compound	symmetry	case	experiment	method	remark	result
Ba3Sn3SiGe2	R32, No. 155	-	-	PBE	-	cell volume per atom 32.4 Å^3/atom
NbMo3Se4Te4	P3m1	-	-	PBE	doubtful	electronic DOS in a window of about ±0.4 eV centered on the Fermi energy 0.288 states/eV per atom
CsCaI2Br	Pmmm	+2% biaxial strain in the (001) plane, other dimensions held	-	HSE06@PBE	-	computed smallest direct gap 4.717 eV
HfZrS2Se2	-	nanosheet	-	PBEsol	-	a-axis length 3.672 Å; b lattice parameter 6.343 Å; mean nearest-neighbour (NN) spacing 2.571 Å; vertical height h between the lowest and highest atoms 3.213 Å; shortest Zr–X distance (X in the first shell) 2.535 Å; largest Zr–ligand distance in the first coordination shell 2.685 Å
RuNiAl2	P4/mmm, No. 123	-2% (110) biaxial strain	-	PBEsol	-	a-axis length 2.960 Å; c-axis lattice parameter 5.563 Å; mass density 7.285 g/cc; mean nearest-neighbour (NN) spacing 2.482 Å; shortest Ni–X distance (X in the first shell) 2.479 Å; largest Ni–ligand distance in the first coordination shell 2.960 Å
lithium metaniobate	C2/m, No. 12	+0.5% axial strain in the [010] direction	unstrained LiNbO3 (R3c): volume = 10.61 Å³/atom (293 K, diffraction)	PBEsol	-	cell volume per atom 12.0 Å^3/atom
Ge2SSe	-	nanosheet	-	HSE06	-	conduction band minimum below the vacuum level 3.05 eV
Sc2InGaO6	R3, No. 146	-	-	SevenNet-l3i5 (machine-learned potential)	-	enthalpy of formation -2.58 eV/atom
CoAgSn8	C222, No. 21	-	-	PBEsol	-	cell volume per atom 23.2 Å^3/atom
PbGeI6	P312	-	-	revPBE	-	electronic DOS in a window of about ±0.2 eV centered on the Fermi energy 0.799 states/eV per atom
RuCoCuAl3	Amm2, No. 38	+2.4% axial strain in the [100] direction	-	CHGNet 0.3.0 (machine-learned potential)	-	cell volume per atom 12.9 Å^3/atom
TaNb	Cmmm	-	-	r2SCAN	-	cell volume per atom 18.1 Å^3/atom
Nb5MoN6	P-6m2, No. 187	-	-	PBE	doubtful: it includes the strain energy of another functional's geometry	enthalpy of formation -1.03 eV/atom
ScAl7N8	Cm	-	-	PBEsol	-	harmonic mean of the directional hole effective masses 3.972 m_0
BST 50/50	P4/mmm, No. 123	+2.4% biaxial (100) strain at constant perpendicular cell length	-	revPBE	-	energy difference ΔE with respect to the unstrained lattice 16.01 meV per atom; average of the two in-plane principal stresses (tension taken as positive) 7.856 GPa
silicon(IV) oxide	Ima2, No. 46	+2% axial strain in the [100] direction	-	PBEsol	-	largest O–ligand distance in the first coordination shell 1.627 Å
iron dibromide	-	nanosheet	-	LDA	-	electronic DOS in a window of about ±0.2 eV centered on the Fermi energy 1.125 states/eV per atom; spin polarization around the Fermi energy -100 %; largest atomic spin magnetic moment 3.457 Bohr magnetons
Sr2CaTi3O9	P4/mmm, No. 123	1.5 GPa	-	AM05	doubtful	harmonic mean of the directional hole effective masses 1.119 m_0
SiGe	P-6m2, No. 187	-1.5% biaxial (10-10) strain at constant perpendicular cell length	Si0.5Ge0.5 (diamond-type random alloy, Fd-3m): highest zone-centre phonon = 490 cm⁻¹ (film, 300 K, Raman scattering)	PET-OMat-S (machine-learned potential)	without LO-TO splitting	highest-frequency Γ mode without LO–TO splitting 467 cm^-1
SnGeSi2O8	P1, No. 1	-1.2% (001) biaxial strain	-	PW91	-	cell volume per atom 14.6 Å^3/atom
rutile FeF2	P42/mnm	+1% uniaxial strain along [001]	-	r2SCAN0	doubtful: the step to a band edge, which was taken from another method's bands, may not hold here	computed E_gap 4.68 eV
Ca2Sc2CAs2	P-6m2, No. 187	+1.2% axial strain in the [0001] direction	-	PET-MAD-S 1.6 (machine-learned potential)	-	energy difference ΔE with respect to the unstrained lattice 1.247 meV per atom; uniaxial tensile stress (negative in compression) 1.377 GPa
ZrSi2O6	C222, No. 21	+3.6% biaxial (001) strain at constant perpendicular cell length	-	PBE	-	energy difference ΔE with respect to the unstrained lattice 28.05 meV per atom; average of the two in-plane principal stresses (tension taken as positive) 7.152 GPa
Ag11CuSn4	Fmm2, No. 42	+1.5% (010) biaxial strain	-	PET-OMAD-S (machine-learned potential)	-	energy difference ΔE with respect to the unstrained lattice 2.864 meV per atom; average of the two in-plane principal stresses (tension taken as positive) 1.711 GPa